1. trigonal thallium(I) sulfide (space group No. 147): HSE06+D3 volume 27.6 Å³ per atom; vs observed: Tl2S (R3): volume = 28.71 Å³/atom (diffraction)
2. cubic Li₃U₃P₄ (space group No. 220): DFT-PBE volume 17.1 Å³ per atom
3. cubic Pt₈Si₃ (space group No. 221): DFT-r2SCAN volume 15.9 Å³ per atom
4. tetragonal MnCoIr₂ (space group No. 123): DFT-r2SCAN volume 13.3 Å³ per atom
5. hexagonal LuAuSi (space group No. 187): DFT-PBE volume 19.3 Å³ per atom; vs observed: volume = 18.79 Å³/atom (diffraction)
6. MnThN2 (space group P3121): DFT-r2SCAN volume 14.3 Å³ per atom
7. Li3N (space group Fm-3m): DFT-r2SCAN volume 7.7 Å³ per atom; vs observed: Li3N (P6/mmm): volume = 11.36 Å³/atom (diffraction)
8. monoclinic Rb₉Cr₂P₄H₅ (space group No. 12): r²SCAN+rVV10 volume 31.7 Å³ per atom
9. tetragonal BiFeO₄ (space group No. 109): r²SCAN+U volume 12.1 Å³ per atom
10. tetragonal MgAl₂ZrN₄ (space group No. 82): DFT-r2SCAN volume 12.2 Å³ per atom
11. hexagonal Cs₂KZn₃As₃ (space group No. 187): r²SCAN+rVV10 volume 28.6 Å³ per atom
12. alpha-titanium(III) oxide: DFT-r2SCAN volume 10.3 Å³ per atom; vs observed: volume = 10.53 Å³/atom (diffraction)